Calculated properties

[r²SCAN] HgTl₂F₄ (space group P4/mmm): theoretical density = 9.02 g/cm³, cohesive energy of the solid = 2.89 eV/atom
[PBE0] TcRbF₄ (space group C2/c): largest atom-resolved magnetic moment = 2.26 μ_B, magnetisation μ0M = 0.00 T, energetic preference for ferromagnetism over the lowest-lying alternative ordering = -14 meV per magnetic atom
[r²SCAN] Os₃V₂Si (space group I4/mmm): formation enthalpy = -0.40 eV/atom
[r²SCAN] β1-ZnNi (space group P4/mmm): G = 70 GPa, Young's modulus = 186 GPa
[r²SCAN] SrCaSi2N4 (space group P21): theoretical density = 3.97 g/cm³, cohesive energy of the solid = 5.41 eV/atom
[r²SCAN] BiHgSr (space group P6₃mc): net spin moment = 0.00 μ_B/atom
[r²SCAN] AgCs₂F₅ (space group C2/m): energy relative to competing phases = 62 meV atom⁻¹
[r2SCAN+U] FeNaO₂ (space group Pmc2₁): cell volume per atom = 13.5 A^3/atom [measured: FeNaO2 (Pna21): volume = 13.60 Å³/atom (diffraction)]
[r2SCAN+U+rVV10] MnI₂ (space group I4̄2d): theoretical density = 4.39 g/cm³ [measured: MnI2 (hexagonal, P-3m1): density = 5.04 g/cm³ (298 K)]
[r2SCAN+rVV10] RbFe2Te3 (space group Cmcm): G = 10 GPa, Young's modulus = 26 GPa
[r²SCAN] BaGe6 (space group Cmcm): calculated E_gap = 0.00 eV
[HSE] Pt₃Th₃Sb₄ (space group I4̄3d): calculated E_gap = 1.34 eV
[PBE linear response, Monte Carlo] PtNi₂Fe (space group P4/mmm), transition: Curie: Curie temperature from linear response = 521 K
[r2SCAN+U] Ni₂NaSbO₆ (space group P312): formation enthalpy = -1.36 eV/atom
[r²SCAN] Al₂Pt₂CoMn (space group P4/mmm): cell volume per atom = 13.5 A^3/atom
[r²SCAN] CsCl-type CoTi: theoretical density = 6.65 g/cm³, energy relative to competing phases = -78 meV atom⁻¹, cohesive energy of the solid = 5.11 eV/atom, density of states at the Fermi energy = 0.58 per eV per atom